First-principles data

When double perovskite Cs₂NaYBr₆ (+0.8% biaxial strain in the (001) plane) is calculated with DFT (PBEsol), the V/N is 36 Å³/atom. As measured, unstrained Cs2NaYBr6 (Fm-3m) has a volume of 36.12 Å³/atom (diffraction). We ran MACE-MPA-0 (machine-learned potential) on BaCaSnBiO6 (F-43m) (at 3 GPa) and found that its V/N is 15 Å³/atom. When TaMoAuAl₅ (Pmm2) is calculated with DFT (PBEsol), the V/N is 15 Å³/atom. When Ni6Ga2Cd (C2/m) is calculated with r2SCAN meta-GGA, the V/N is 12 Å³/atom. When BaSBr (Immm) is calculated with MS1, the V/N is 36 Å³/atom. When Hf₄CO (I4₁md) is calculated with SevenNet-0 (machine-learned potential), the V/N is 16 Å³/atom. When TaW3Ir2 (Cmmm) is calculated with r2SCAN+rVV10, the V/N is 16 Å³/atom. When Ac2SeTeH2 (P-3m1) is calculated with SevenNet-l3i5 (machine-learned potential), the V/N is 24 Å³/atom. When TeSe (P1) (+0.5% uniaxial strain along [100]) is calculated with HSE06+D3, the V/N is 32 Å³/atom. We ran r2SCAN meta-GGA on Ag₃NO₃Se (R3c) (+0.5% uniaxial strain along [1-100]) and found that its V/N is 15 Å³/atom. We ran DFT (PBEsol) on Y4Hf3Zr3O18 (Cm) and found that its V/N is 14 Å³/atom. We ran PET-OMAD-S (machine-learned potential) on Pd₄Ag (R3̄m) (-2% uniaxial strain along [11-20]) and found that its V/N is 15 Å³/atom. We ran DFT (PBEsol) on CuRuTa₂ (P4/mmm) and found that its V/N is 15 Å³/atom. When VFeIrNi (Pmmm) (+0.5% biaxial strain in the (001) plane) is calculated with r2SCAN meta-GGA (remark: doubtful), the V/N is 13 Å³/atom. When Ru₂RhNi₂Pt₅ (R3̄m) is calculated with SevenNet-l3i5 (machine-learned potential), the V/N is 14 Å³/atom. We ran EAM (force field) on Co₉AgCu₂ (P1̄) (-1.5% biaxial strain in the (001) plane) and found that its V/N is 12 Å³/atom.